Computed values

intermetallic Y3ScCu4 (No. 229), (001) biaxial strain, ε = +3%; PET-MAD-S 1.6 (machine-learned potential); total energy per atom referenced to zero strain 14.64 meV per atom; average in-plane normal stress (+ tensile, − compressive) 3.819 GPa
YAlO3 (R32), at 8 GPa; DFT (PBE); volume per atom 11.1 Å3/atom; vs expt.: YAlO3 (P63/mmc) at ambient pressure: volume = 12.34 Å³/atom (diffraction)